DFT results

HSEsol gives BaSr2Sn3O9 (space group P4/mmm) a calculated electronic band gap of 2.29 eV.
SCAN gives TiBrCl (space group P4/nmm) a maximum site-projected spin moment of 1.686 μ_B.
MACE-MPA-0 (machine-learned potential) gives Ga3AlB2N6 (space group Cm) (at 2.5 GPa) a cell volume per atom of 9.4 Å3/atom.
DFT-LDA gives Fe5Co2Pd3 (space group P4/mmm) a D(EF) of 0.951 states/eV per atom, a spin polarization near the Fermi level of -65.53 % and a maximum site-projected spin moment of 3.014 μ_B.
r2SCAN meta-GGA gives ordered Hf0.5Zr0.5Se2 (space group P2_1/m) (-1% uniaxial strain along [100]) a cell volume per atom of 23.3 Å3/atom.
DFT (PBEsol) predicts that SiO2 (space group P3121) (+2.4% biaxial strain in the (0001) plane) has a total energy per atom referenced to zero strain of 3.410 meV per atom and a mean in-plane stress σ∥ (positive = tensile) of 1.685 GPa.
r2SCAN meta-GGA predicts that Hf2Ag (space group I4/mmm) has an average DOS within approximately ±0.2 eV of the Fermi level of 0.353 states/eV per atom and a mean Fermi speed of 5.049 10⁵ m/s.
DFT (PBE) predicts that ZrPt3Se5Te3 (space group P3m1) (remark: doubtful: it includes the strain energy of another functional's geometry) has a formation energy per atom of -0.56 eV/atom.
PBE+D3(BJ) predicts that ordered AlSe0.75S0.25 (space group P3m1) has a lattice parameter a of 3.685 Å, a lattice parameter c of 16.10 Å, a ρ of 3.304 g cm⁻³, a mean nearest-neighbor separation of 2.419 Å, a shortest Se nearest-neighbour distance of 2.441 Å and a longest Se–neighbour distance in the first coordination sphere of 2.442 Å.
rev-vdW-DF2 predicts that tetragonal PbO has a lattice parameter a of 4.033 Å, a lattice parameter c of 5.039 Å, a ρ of 9.046 g cm⁻³ and a mean nearest-neighbor separation of 2.341 Å. Experimentally, it has a = 3.947 Å (litharge (red, α, B10 type)) and a density of 9.334 g/cm³ (litharge, 300 K, X-ray cell volume).
HSE06 hybrid DFT predicts that BP (space group P63mc) (on the lattice of BAs) has a calculated lowest direct bandgap of 3.421 eV. In experiments on BP (F-43m), the smallest direct gap is 4.25 eV (film, photo- and electroreflectance).
DFT (PBEsol) gives MnS (space group R-3m) (+2.4% biaxial strain in the (0001) plane) a calculated electronic band gap of 0.55 eV.